Simulation summary

[DFT-HSE06] Ca5MgSSe5 (Cm): calculated smallest direct gap = 3.745 eV
[PBE0] chalcopyrite ZnSnN2 (I-42d, tetragonal): calculated smallest direct gap = 1.795 eV
[evGW0@r²SCAN] BaSi2 (P4332) (remark: doubtful): calculated smallest direct gap = 0.319 eV; vs experiment: BaSi2 (Pnma): smallest direct gap 1.39 eV (film, 500 nm, 295 K, direct absorption edge from photocurrent spectrum)
[DFT-HSE06] orthorhombic SrAl2O4 (Ama2, orthorhombic): calculated smallest direct gap = 5.573 eV; vs experiment: SrAl2O4 (P21): optical gap 6.5 eV (onset of fundamental absorption in VUV spectra)